Simulation summary

- Y₂Sc₅GaN₈ (C222), neutral native nitrogen interstitial (Nᵢ), 32-atom cell: HISS (remark: doubtful) computed widest gap in the density of states around E_F 1.632 eV
- Ta₄CoSi (I422): DFT (PBEsol) second-order elastic constant C33 369.3 GPa, second-order elastic constant C44 108.1 GPa, ν_VRH 0.304, polycrystalline longitudinal sound velocity 5.073 km s⁻¹, v_t (polycrystal) 2.689 km s⁻¹, θ_D from the mean sound velocity 359.1 K; vs measured: Ta4CoSi (P4/mcc): Debye temperature = 346 K (polycrystal, calorimetric, heat capacity at 0.6-10 K)
- CoNiAu₂Sn₈ (I4/mmm): hybrid DFT (HSE06) volume per atom 22.3 Å^3/atom
- monoclinic AlNbO₄ (C2/m), iridium dopant on a niobium site (Ir(Nb)), 25% Ir: DFT (PBEsol) computed E_LUMO − E_HOMO 0.372 eV